First-principles data

- Al₂CuTi₃ (space group P2/m): r²SCAN+rVV10 calculated energy band gap 0.00 eV
- Ba₂GeTe₅ (space group Cm): PBEsol volume 35.8 Å^3/atom
- epsilon-FeSi (space group P2₁3): PET-OMAD-S (machine-learned potential) Voigt–Reuss–Hill shear modulus 127.9 GPa, Young's modulus (Voigt–Reuss–Hill average) 319.8 GPa, E − E(CsCl-type) -1.39 meV/atom, Poisson's ratio from the Hill-averaged bulk and shear moduli 0.250, polycrystalline longitudinal sound velocity 7.667 km s⁻¹, transverse wave speed c_T in a polycrystalline solid 4.424 km s⁻¹ [experiment: shear modulus 116.5 GPa (ultrasonic interferometry with synchrotron X-rays), Young's modulus 310 GPa]
- GaH₄Rb (space group F-43m), (111)-plane biaxial strain: +1%, cell clamped out of plane: PBEsol lowest zone-center optical phonon frequency (negative if imaginary) 75.88 1/cm, average ε_∞ 2.786, static refractive index n(0) averaged over directions 1.669, optical anisotropy Δn (n_e − n_o) 0.001
- Al₂CoTi₂ (space group P-1): r²SCAN electronic density of states near the Fermi level (within about 0.4 eV) 0.844 states/eV per atom
- TaW₃ (space group P4/mmm): OFR2 formation energy per atom -0.09 eV/atom
- CsF₆NaPb (space group P312): r²SCAN lowest zone-center optical phonon frequency (negative if imaginary) 48.44 1/cm, average ε_∞ 1.963, static refractive index n(0) averaged over directions 1.401, optical anisotropy Δn (n_e − n_o) -0.005
- AlBiF₆ (space group R-3), pressure: 4 GPa: HSE06 (remark: without LO-TO splitting) maximum zone-center phonon frequency (no LO-TO splitting) 604 1/cm